GGA-PBEsol predicts that Sr2NH in R-3m has a c33 of 63.87 GPa, a c44 of 25.42 GPa, a Hill-averaged Poisson ratio of 0.213, a longitudinal acoustic velocity (polycrystalline average) of 4.579 km/s, a shear sound speed (polycrystalline) of 2.766 km/s and a Debye characteristic temperature from elastic data of 340.2 K.
HSE06 predicts that Ga2PBi in I-42d has a theoretical lowest direct band-gap energy E_dir of 0.538 eV.
vdW-DF-cx gives LiTlGe in F-43m a lowest zone-centre optic mode frequency (negative when imaginary) of 152.9 cm^-1.
GGA-PBEsol gives HInO2 in Pmn2_1 a Debye characteristic temperature from elastic data of 507.4 K.
LDA gives TaPt2Ga in Fm-3m a mean atomic volume of 15.4 Å³ per atom.
GGA-PBE predicts that A15 Ta3Si in Pm-3n has a density of states within about 0.2 eV of the Fermi energy of 1.074 states/eV per atom.
GGA-PBEsol gives LiBO2 in I-42d (+0.75% biaxial strain in the (001) plane) a G_H of 113.0 GPa, a Hill Young's modulus E_H of 274.2 GPa, a c11 of 324.8 GPa, a c12 of 34.24 GPa and a c13 of 124.1 GPa.
GGA-PBEsol predicts that PtK2 in Fm-3m has a mean atomic volume of 35.0 Å³ per atom.
GGA-PBEsol predicts that RePt in Pmma has a formation energy from the elements of -0.08 eV per atom.
When YB6 (hexaboride, Pm-3m) at ambient pressure is measured, the electron–phonon coupling constant is 0.9 (single crystal, tunnelling, tunneling spectroscopy). r²SCAN gives YB6 in Pm-3m (at 2.5 GPa) (remark: doubtful) an EPC constant λ of 1.243 and a mean free path of electrons at 300 K of 3.257 nm.
GGA-PBEsol gives CaAl2S4 (calcium thioaluminate) in I-4 a formation energy from the elements of -1.39 eV per atom.
GGA-PBE gives L12 LuPt3 in Pm-3m (remark: doubtful) a Fermi-surface average of v_F of 3.977 10⁵ m/s.
When unstrained ZnSe (F-43m) is measured, the band gap is 2.67 eV (300 K, direct). HSE06@PBE gives ZnSe (zinc selenide) (biaxially strained by +2.4% in the (001) plane) a theoretical lowest direct band-gap energy E_dir of 2.150 eV.
In the lab, unstrained Mg2Si (Fm-3m) shows a smallest direct gap of 2.17 eV (roughly, at 77 K, by reflectivity). WC gives antifluorite magnesium silicide (biaxially strained by -1.5% in the (001) plane) (remark: doubtful: the gap is so narrow that the bands may be crossed or inverted) a theoretical lowest direct band-gap energy E_dir of 1.979 eV.
r²SCAN gives Ti4C3N in Pm-3m a density of states within about 0.4 eV of the Fermi energy of 0.210 states/eV per atom.
When MgF2 (P42/mnm) is measured, the highest zone-centre phonon is 515 cm⁻¹ (polarized Raman scattering at room temperature). PET-OMAD-S (machine-learned potential) predicts that sellaite (magnesium fluoride) (remark: without LO-TO splitting) has a highest optical phonon frequency at Γ of 500 cm^-1.
In experiments on unstrained NbB (Cmcm), the volume is 11.39 Å³/atom (diffraction). SevenNet-0 (machine-learned potential) gives CrB-type niobium monoboride (+1% uniaxial strain parallel to [010]) a mean atomic volume of 11.6 Å³ per atom.
r²SCAN gives fcc calcium in Fm-3m a density of states within about 0.2 eV of the Fermi energy of 1.176 states/eV per atom, a Fermi-surface average of v_F of 4.595 10⁵ m/s, a free-carrier plasma energy averaged over all directions of 4.629 eV and a direction-averaged ρλ of 12.84 10⁻¹⁶ Ω m².
r²SCAN predicts that AlB2-type yttrium diboride in P6/mmm (pressurized to 12 GPa) has a density of states within about 0.2 eV of the Fermi energy of 0.280 states/eV per atom and a Fermi-surface average of v_F of 6.582 10⁵ m/s.
Experiment gives unstrained Al (Fm-3m) a plasma energy of 14.98 eV, a plasma energy of 14.76 eV (Drude parameter), a plasma energy of 14.8 eV and a product of resistivity and mean free path of 7.6 10⁻¹⁶ Ω m² (single crystal, by Fuchs' model, residual resistivity against thickness). vdW-DF gives Al (aluminum) (+1% uniaxial strain parallel to [001]) a density of states within about 0.2 eV of the Fermi energy of 0.425 states/eV per atom, a Fermi-surface average of v_F of 14.50 10⁵ m/s, a free-carrier plasma energy averaged over all directions of 12.51 eV, an ω_p (basal plane) of 12.48 eV, a bare c-axis plasma frequency ω_p,c of 12.56 eV and a direction-averaged ρλ of 5.048 10⁻¹⁶ Ω m².
MACE-MPA-0 (machine-learned potential) gives HfZrC2 in P4/mmm a mean atomic volume of 12.9 Å³ per atom.
PW91 predicts that MgZn2Se3 in I-4m2 (remark: doubtful: it includes the strain energy of another functional's geometry) has a formation energy from the elements of -0.90 eV per atom.
LDA gives ordered AgIn0.5Ga0.5 in P4/mmm (remark: doubtful) a Fermi-surface average of v_F of 11.45 10⁵ m/s.
Experimentally, TiH2 (Fm-3m) has a volume of 7.25 Å³/atom (diffraction). GGA-PBEsol gives δ-TiH2 in Fm-3m a mean atomic volume of 7.0 Å³ per atom.